{"compound": "indium monotelluride", "space_group": "R3m", "measured": "InTe (tetragonal, I4/mcm): density 6.29 g/cm³", "method": "PBE+D3(BJ)", "ρ [g/cc]": 5.722, "average distance from each atom to its closest neighbor [Å]": 2.825, "cell parameter a [Å]": 4.324, "unit cell dimension c [Å]": 26.07, "minimum In–neighbor distance d_min [Å]": 2.789}
{"compound": "Pb2ZrSnO6", "space_group": "Fm-3m", "method": "PBE", "ρ [g/cc]": 8.355, "average distance from each atom to its closest neighbor [Å]": 2.241, "cell parameter a [Å]": 8.304, "average nearest-neighbor distance at the 6-coordinate Zr site [Å]": 2.088}
{"compound": "Mn-Ga-Al-Pb compound Mn2GaAl2Pb", "space_group": "P4mm", "method": "PBE", "ρ [g/cc]": 7.180, "average distance from each atom to its closest neighbor [Å]": 2.611, "cell parameter a [Å]": 4.023, "unit cell dimension c [Å]": 6.297, "average nearest-neighbor distance at the 9-coordinate Pb site [Å]": 2.844}
{"compound": "gallium aluminum nitride GaAl2N3", "space_group": "P3m1", "system": "ordered, space group P3m1, 33% unlike pairs", "method": "PBEsol", "ρ [g/cc]": 4.258, "average distance from each atom to its closest neighbor [Å]": 1.904, "cell parameter a [Å]": 3.136, "unit cell dimension c [Å]": 15.18}
{"compound": "S3 Te1 Zr2", "space_group": "P3m1", "method": "PBE+D3(BJ)", "ρ [g/cc]": 4.750, "average distance from each atom to its closest neighbor [Å]": 2.607, "cell parameter a [Å]": 3.682, "unit cell dimension c [Å]": 12.10, "average nearest-neighbor distance at the 6-coordinate Zr site [Å]": 2.640}
{"compound": "SnNbGe2", "space_group": "P-4m2", "method": "PBE", "ρ [g/cc]": 5.262, "average distance from each atom to its closest neighbor [Å]": 2.593, "cell parameter a [Å]": 4.287, "unit cell dimension c [Å]": 6.128, "average nearest-neighbor distance at the 4-coordinate Nb site [Å]": 2.549}
{"compound": "B2 YZn", "space_group": "Pm-3m", "measured": "a = 3.577 Å", "method": "PBEsol", "ρ [g/cc]": 5.867, "average distance from each atom to its closest neighbor [Å]": 3.050, "cell parameter a [Å]": 3.521, "average nearest-neighbor distance at the 8-coordinate Y site [Å]": 3.050}
{"compound": "rock-salt lead(II) telluride", "measured": "density 8.16 g/cm³ (altaite, 293 K), a = 6.443 Å (cubic)", "method": "PBE", "ρ [g/cc]": 7.899, "average distance from each atom to its closest neighbor [Å]": 3.277, "cell parameter a [Å]": 6.554, "average nearest-neighbor distance at the 6-coordinate Pb site [Å]": 3.277}
{"compound": "B3 hafnium mononitride", "system": "ε_biax = -1% in the (110) plane", "measured": "unstrained HfN (cubic, Fm-3m): density 13.9 g/cm³", "method": "PBEsol", "ρ [g/cc]": 11.13, "average distance from each atom to its closest neighbor [Å]": 2.102, "minimum first-shell distance around N [Å]": 2.102, "longest N–neighbour distance in the first coordination sphere [Å]": 2.108, "ε_⊥ (normal to the (110) plane) [%]": 0.961}
{"compound": "tin zinc oxide SnZnO2", "space_group": "P3m1", "system": "under 12 GPa", "method": "PBEsol", "ρ [g/cc]": 6.909, "average distance from each atom to its closest neighbor [Å]": 1.987, "minimum Sn–neighbor distance d_min [Å]": 2.213}
{"compound": "Hf1 O8 Si3", "space_group": "P2/m", "method": "r2SCAN", "ρ [g/cc]": 6.081, "average distance from each atom to its closest neighbor [Å]": 1.811, "cell parameter a [Å]": 4.323, "lattice parameter b [Å]": 2.808, "unit cell dimension c [Å]": 8.789, "conventional unit-cell parameter β [deg]": 90.24}
{"compound": "Ge2 O5 W1", "space_group": "C2/m", "method": "PBEsol", "ρ [g/cc]": 5.697, "average distance from each atom to its closest neighbor [Å]": 1.881, "cell parameter a [Å]": 13.85, "lattice parameter b [Å]": 5.421, "unit cell dimension c [Å]": 6.945, "conventional unit-cell parameter β [deg]": 113.8}
{"compound": "copper gold oxide CuAuO2", "space_group": "R-3m", "method": "PBE", "ρ [g/cc]": 8.250, "average distance from each atom to its closest neighbor [Å]": 1.917, "cell parameter a [Å]": 3.530, "unit cell dimension c [Å]": 16.36, "average nearest-neighbor distance at the 6-coordinate Au site [Å]": 2.235}
{"compound": "Ru-Co-Pt-Ni compound RuCoPtNi", "space_group": "Pmmm", "method": "PBEsol", "ρ [g/cc]": 13.87, "average distance from each atom to its closest neighbor [Å]": 2.559, "cell parameter a [Å]": 3.540, "lattice parameter b [Å]": 3.696, "unit cell dimension c [Å]": 3.785, "average nearest-neighbor distance at the 12-coordinate Ru site [Å]": 2.599}
{"compound": "copper zinc oxide CuZn2O3", "space_group": "P63mc", "method": "PBE", "ρ [g/cc]": 5.495, "average distance from each atom to its closest neighbor [Å]": 1.980, "cell parameter a [Å]": 3.258, "unit cell dimension c [Å]": 15.93, "average nearest-neighbor distance at the 4-coordinate Cu site [Å]": 1.991}
{"compound": "S5 Ta2 Te3 W2", "space_group": "Cm", "method": "PBE+D3(BJ)", "ρ [g/cc]": 8.639, "average distance from each atom to its closest neighbor [Å]": 2.509, "cell parameter a [Å]": 26.45, "lattice parameter b [Å]": 3.260, "unit cell dimension c [Å]": 5.805, "conventional unit-cell parameter β [deg]": 102.2}
{"compound": "sodium tantalum niobium oxide Na2TaNbO6", "space_group": "P4/mmm", "system": "under 12 GPa", "method": "r2SCAN", "ρ [g/cc]": 5.908, "average distance from each atom to its closest neighbor [Å]": 2.099}
{"compound": "RuSe2", "space_group": "Pnnm", "measured": "RuSe2 (pyrite, Pa-3): density 8.25 g/cm³", "method": "PBEsol", "remark": "doubtful", "ρ [g/cc]": 7.977}
{"compound": "lithium oxychloride", "space_group": "Pm-3m", "measured": "a = 3.91 Å (antiperovskite)", "method": "LDA", "ρ [g/cc]": 2.232, "average distance from each atom to its closest neighbor [Å]": 2.043, "cell parameter a [Å]": 3.774, "average nearest-neighbor distance at the 2-coordinate Li site [Å]": 1.887}
{"compound": "CoPS3", "space_group": "C2", "method": "rVV10", "remark": "not the ground state", "ρ [g/cc]": 3.438, "cell parameter a [Å]": 5.840, "lattice parameter b [Å]": 10.12, "conventional unit-cell parameter β [deg]": 108.0}
{"compound": "gallium germanide GaGe", "space_group": "I-4m2", "method": "PBEsol", "ρ [g/cc]": 6.513, "average distance from each atom to its closest neighbor [Å]": 2.632, "cell parameter a [Å]": 5.071, "unit cell dimension c [Å]": 2.823, "average nearest-neighbor distance at the 6-coordinate Ga site [Å]": 2.696}
{"compound": "indium gallium aluminum arsenide In2Ga2AlAs5", "space_group": "F222", "system": "ordered, space group Imm2, 0% unlike pairs", "method": "PBEsol", "ρ [g/cc]": 5.146, "average distance from each atom to its closest neighbor [Å]": 2.513}
{"compound": "pyrite-type platinum dibismuthide", "measured": "density 13.526 g/cm³ (pyrite, 298 K), a = 6.69 Å (α cP12)", "method": "PBEsol", "ρ [g/cc]": 13.40, "average distance from each atom to its closest neighbor [Å]": 2.778, "cell parameter a [Å]": 6.723, "average nearest-neighbor distance at the 4-coordinate Bi site [Å]": 2.840}
{"compound": "tin lead silicide Sn2Pb5Si", "space_group": "P3m1", "method": "PBE", "ρ [g/cc]": 6.992, "average distance from each atom to its closest neighbor [Å]": 2.877, "cell parameter a [Å]": 4.742, "unit cell dimension c [Å]": 15.87, "average nearest-neighbor distance at the 4-coordinate Pb site [Å]": 2.980}
{"compound": "La3YTi4O12", "space_group": "Im-3m", "method": "PBEsol", "ρ [g/cc]": 6.264, "average distance from each atom to its closest neighbor [Å]": 2.106, "cell parameter a [Å]": 7.783, "average nearest-neighbor distance at the 6-coordinate Ti site [Å]": 1.946}
{"compound": "hafnium tantalum carbide HfTaC", "space_group": "P3m1", "method": "PBE", "ρ [g/cc]": 13.68, "average distance from each atom to its closest neighbor [Å]": 2.229, "cell parameter a [Å]": 3.185, "unit cell dimension c [Å]": 5.134, "average nearest-neighbor distance at the 3-coordinate Hf site [Å]": 2.280}
{"compound": "hafnium ditelluride", "space_group": "P63/mmc", "method": "r2SCAN+D3(BJ)", "ρ [g/cc]": 7.761, "average distance from each atom to its closest neighbor [Å]": 2.896, "cell parameter a [Å]": 3.894, "unit cell dimension c [Å]": 14.13, "minimum Hf–neighbor distance d_min [Å]": 2.896}
{"compound": "lead tungsten oxide PbWO5", "space_group": "Pm", "method": "PBEsol", "ρ [g/cc]": 8.050, "average distance from each atom to its closest neighbor [Å]": 1.932, "cell parameter a [Å]": 3.787, "lattice parameter b [Å]": 3.800, "unit cell dimension c [Å]": 6.758, "conventional unit-cell parameter β [deg]": 92.41}
{"compound": "rock-salt mercuric selenide", "measured": "HgSe (sphalerite, F-43m): density 8.25 g/cm³", "method": "PBEsol", "ρ [g/cc]": 10.15, "average distance from each atom to its closest neighbor [Å]": 2.838, "cell parameter a [Å]": 5.677, "average nearest-neighbor distance at the 6-coordinate Hg site [Å]": 2.838}
{"compound": "HfNbGeO6", "space_group": "Imm2", "method": "PBE", "ρ [g/cc]": 7.716, "average distance from each atom to its closest neighbor [Å]": 2.105, "cell parameter a [Å]": 3.557, "lattice parameter b [Å]": 5.034, "unit cell dimension c [Å]": 10.58, "average nearest-neighbor distance at the 8-coordinate Ge site [Å]": 2.184}
{"compound": "O8 Si3 Ti1", "space_group": "C2/m", "method": "PBE", "ρ [g/cc]": 4.146, "average distance from each atom to its closest neighbor [Å]": 1.798, "cell parameter a [Å]": 8.639, "lattice parameter b [Å]": 5.554, "unit cell dimension c [Å]": 4.343, "conventional unit-cell parameter β [deg]": 90.83}
{"compound": "manganese palladium titanium oxide MnPdTi2O6", "space_group": "R3", "method": "PBEsol", "ρ [g/cc]": 5.504, "average distance from each atom to its closest neighbor [Å]": 1.930, "cell parameter a [Å]": 5.094, "unit cell dimension c [Å]": 14.22, "average nearest-neighbor distance at the 6-coordinate Pd site [Å]": 2.206}